{"formula": "HfTiO4", "sg": "P21/m", "xc": "PBE", "hole mass (harmonic mean over directions) [m_e]": 1.824}
{"formula": "β-Si3N4", "expt.": "electronic permittivity = 4, refractive index = 2.04 (β, single crystal, at 589 nm, along c, immersion)", "xc": "PBE+D3(BJ)", "mean electronic relative permittivity": 4.249, "long-wavelength refractive index (mean over directions)": 2.061, "birefringence (extraordinary less ordinary index)": 0.019}